{"compound": "monoclinic RuCoSi2", "space_group": "P21", "method": "PBE", "density of states within about 0.2 eV of the Fermi level [states/eV per atom]": 0.323, "spin polarisation near the Fermi level [%]": -19.11, "largest spin moment on one atom [μB]": 0.805}
{"compound": "hexagonal VSe", "space_group": "P63/mmc", "system": "in the VP lattice", "method": "PBE", "density of states within about 0.2 eV of the Fermi level [states/eV per atom]": 0.707, "Drude plasma energy (mean over directions) [eV]": 4.805, "Drude plasma energy (in the basal plane) [eV]": 4.411, "Drude plasma energy (along c) [eV]": 5.508, "resistivity times mean free path, ρλ (mean over directions) [10⁻¹⁶ Ω m²]": 9.360, "resistivity times mean free path, ρλ (in the basal plane) [10⁻¹⁶ Ω m²]": 11.16}
{"compound": "TiMoN2", "space_group": "P63/mmc", "system": "-1% biaxial strain in the (0001) plane", "method": "MACE-MPA-0 (machine-learned potential)", "energy relative to the unstrained cell [meV/atom]": 4.726, "mean in-plane stress, positive in tension [GPa]": -7.809}
{"compound": "triclinic Ba2SrCr3O9", "space_group": "P1", "method": "r2SCAN", "net magnetic moment [μB/atom]": 0.40}
{"compound": "tetragonal RuAl2", "space_group": "I4/mmm", "system": "pressurized to 10 GPa", "method": "PBEsol", "lowest optical phonon at the zone centre (negative if imaginary) [cm⁻¹]": 282.3}
{"compound": "hexagonal WMoSe4", "space_group": "P-6m2", "system": "+0.8% (0001) biaxial strain", "method": "GFN1-xTB (tight binding)", "remark": "doubtful: it relaxed to a cell whose proportions differ from the given one's by over 8%; without LO-TO splitting", "highest zone-center phonon frequency [cm-1]": 301}
{"compound": "trigonal CsTlSnF6", "space_group": "P3m1", "method": "SevenNet-l3i5 (machine-learned potential)", "lowest optical phonon at the zone centre (negative if imaginary) [cm⁻¹]": 30.56}
{"compound": "monoclinic CoNiGeSi", "space_group": "P21", "system": "-2% (001) biaxial strain", "method": "rev-vdW-DF2", "density of states within about 0.2 eV of the Fermi level [states/eV per atom]": 0.430}
{"compound": "orthorhombic BaTiO3", "space_group": "C2221", "system": "+0.5% strain applied along the [001] axis", "method": "PBEsol0", "calculated smallest direct gap [eV]": 4.369, "experiment": "unstrained BaTiO3 (tetragonal, P4mm): smallest direct gap 3.05 eV (single crystal, 298 K, from k^2 extrapolation, optical absorption edge)"}
{"compound": "trigonal Ga2TeSe", "space_group": "P3m1", "method": "LDA", "remark": "doubtful: the gap is so narrow that the bands may be crossed or inverted", "calculated band gap [eV]": 0.11, "experiment": "GaTe0.5Se0.5 (alloy, monoclinic, C2/m): band gap 1.8 eV (nanostructure, photoluminescence)"}
{"compound": "orthorhombic NbWV2O8", "space_group": "Cmm2", "system": "in the ferromagnetic phase", "method": "PBEsol", "lattice constant a [Å]": 6.622, "lattice constant b [Å]": 6.690, "lattice constant c [Å]": 5.717, "density [g/cm³]": 6.643, "mean distance to the nearest neighbour [Å]": 1.937}
{"compound": "Ag2PbGeO4", "space_group": "P-3m1", "method": "r2SCAN", "density of states within about 0.2 eV of the Fermi level [states/eV per atom]": 0.368}